First-principles data

1. AuO (110) surface (space group P2₁/c), 10.9 Å thick film: WC work function 6.2 eV
2. Sr2ZrAlO6 (space group Fm-3m), W substituting for Zr, 1 in 4: WC (remark: doubtful: it includes the strain energy of another functional's geometry) substitution energy -0.9 eV
3. In5GaP6 (space group Cm), neutral P vacancy (site 4 of 6), 36-atom cell, from the pure elements: PBEsol+D3(BJ) (remark: doubtful: it includes the strain energy of another functional's geometry) defect formation energy 3.0 eV
4. A15 Cr₃Ge, Ga atom occupying a Ge lattice site (GaGe), substitution level 1/8: r2SCAN substitution energy 0.2 eV
5. Y₂ScAu (space group Imm2): MS-B86bl density of states within about 0.2 eV of the Fermi level 0.890 states/eV per atom, mean Fermi velocity 2.925 10⁵ m/s
6. Cd₄SSe₂Te (space group R3m): N12-SX calculated widest gap near the Fermi level 0.863 eV, calculated gap between filled and empty levels 0.863 eV
7. strontium pyroniobate (110) surface (space group C2/m), 11.2 Å thick film: r2SCAN+D3(BJ) electron affinity 1.9 eV
8. Cu₂CrSe₄, Ga atom occupying a Cu lattice site (GaCu) in a sheet, substitution level 1/8: r2SCAN ionization potential 5.4 eV
9. IrPd₅ (space group P6̄m2), Ag atom occupying a Pd lattice site (AgPd) (site 2 of 3), substitution level 1/45: r2SCAN substitution energy -0.1 eV
10. CaRuSn, (100) film, about 9 Å thick (on the ordered crystal's own axes): HISS work function 3.6 eV
11. SrCaO₄ (space group C2/m): HSE06 calculated smallest direct gap 4.445 eV
12. MgSn₂ (space group P6̄2m), Au atom occupying a Mg lattice site (AuMg), substitution level 1/12: PBEsol density of states within about 0.4 eV of the Fermi level 0.480 states/eV per atom
13. Ca₃GeN (space group Pm3̄m): r2SCAN density of states within about 0.4 eV of the Fermi level 0.634 states/eV per atom
14. BeCu₂Br₄ (space group I4̄2m), S atom occupying a Br lattice site (SBr), substitution level 1/20: PBEsol substitution energy 0.9 eV
15. Au₂InBi (space group P6̄m2): PBEsol volume 24 Å³ per atom
16. TiBr₂I (space group Cmcm): HSE06 largest spin moment on one atom 0.219 μB
17. Ba₂CuF₆ (space group Cmce): HSE06 lattice constant a 15.93 Å, lattice constant b 5.844 Å, lattice constant c 5.983 Å, density 5.393 g/cm³, mean distance to the nearest neighbour 2.218 Å, mean distance from Cu to its 4 nearest neighbours 1.913 Å [experiment: a = 15.792, b = 5.915, c = 5.814 Å (diffraction, on the paper's own axes)]
18. In2TeS4 (space group I4/m): r2SCAN volume 27 Å³ per atom
19. WTiMo₂Se₇S (space group P1), two dopants in close proximity: r2SCAN+D3(BJ) lattice constant a 6.630 Å, lattice constant b 6.665 Å, lattice constant c 13.21 Å, shortest distance between the two S atoms 3.082 Å
20. CaRh₃Sn₂ (space group P6mm): r2SCAN+SOC density of states within about 0.4 eV of the Fermi level 0.475 states/eV per atom
21. RhPdIn2 (space group P4/mmm), Cd substituting for In, 1 in 16: rMS-RPBEl (remark: doubtful: it includes the strain energy of another functional's geometry) substitution energy 0.1 eV
22. Ag₂CdGeSe₃Te (010) surface (space group Cm), 16.8 Å thick film: HISS calculated band gap 1.8 eV
23. MgMnBi2S4Br2 (space group C2/m), (110) surface, 11.1 Å film: HISS (remark: not the ground state; doubtful: it includes the strain energy of another functional's geometry) surface energy 0.3 J/m²
24. PdIn₆ (space group P4/mmm), Sn atom occupying an In lattice site (SnIn) (site 1 of 3), substitution level 1/24: BEEF-vdW (remark: doubtful: it includes the strain energy of another functional's geometry) substitution energy 0.2 eV